crystal & space group & system & method & remark & volume [Å³ per atom] & measured \\
\hline
wurtz-stannite Cu$_{2}$FeSiSe$_{4}$ & - & - & MACE-MPA-0 (machine-learned potential) & not the ground state & 22 & - \\
Co$_{4}$Pd$_{5}$ & I4/mmm & - & SevenNet-0 (machine-learned potential) & - & 14 & - \\
RuSi$_{2}$ & Fm$\bar{3}$m & - & r²SCAN & - & 15 & - \\
PtCoNi$_{2}$Si$_{8}$ & R$\bar{3}$m & at 6 GPa & HSE06 & - & 13 & - \\
CsIO3 & R3m & -2.4% biaxial strain in the (0001) plane & PBEsol & - & 19 & unstrained CsIO3 (R3m): volume 20.37 Å³/atom (296 K, diffraction) \\
chalcopyrite AgGaTe$_{2}$ & - & -1% uniaxial strain along [110] & PBEsol & - & 30 & unstrained AgGaTe2 (I-42d): volume 29.51 Å³/atom (diffraction) \\
Ti$_{6}$CoBi & Pm$\bar{3}$ & at 6 GPa & HSEsol+SOC & - & 15 & - \\
LaOsAl$_{4}$ & Pmma & - & PBEsol & - & 19 & - \\
Li$_{2}$SiWO$_{6}$ & R3 & - & HSE06 & - & 10 & - \\
AgCo$_{3}$Al$_{4}$ & P4/mmm & - & vdW-DF3-opt1 & - & 12 & - \\
Fe$_{2}$Co$_{7}$Pt$_{3}$ & Cm & - & EAM (force field) & - & 12 & - \\
CsMnSb & P4/nmm & - & PET-OMat-S (machine-learned potential) & - & 36 & - \\
Y$_{2}$SSe$_{2}$ & R3m & - & rev-vdW-DF2 & - & 27 & - \\
CoNiGe2 & P21/m & - & HSE06 & - & 13 & - \\
Cu$_{3}$Sb & Pm$\bar{3}$m & - & PBEsol & - & 14 & - \\
Ta8Nb3 & C2/m & - & r²SCAN & - & 18 & - \\
Na$_{2}$InH$_{5}$ & P4/mmm & - & r²SCAN & - & 15 & - \\
Sc$_{4}$In$_{3}$N$_{7}$ & I4/mmm & at 6 GPa & mBEEF & - & 12 & - \\
Cs2MnBr4 & I4/mmm & - & HSE06 & not the ground state & 38 & Cs2MnBr4 (Pnma): volume 38.27 Å³/atom (diffraction) \\
BeHg$_{3}$S$_{4}$ & P$\bar{4}$3m & - & r²SCAN & - & 23 & - \\
rock-salt TaC & Fm-3m & +1.6% uniaxial strain along [110] & r²SCAN+rVV10 & - & 11 & unstrained TaC (Fm-3m): volume 11.04 Å³/atom (diffraction) \\
CoPd2Cu3Sn6 & P3m1 & - & PBEsol & - & 18 & - \\
Sc2CrIr9 & P4/mmm & - & PET-OMat-S (machine-learned potential) & - & 15 & - \\
CaCo$_{2}$Ge$_{2}$ & I4/mmm & - & HISS & - & 16 & - \\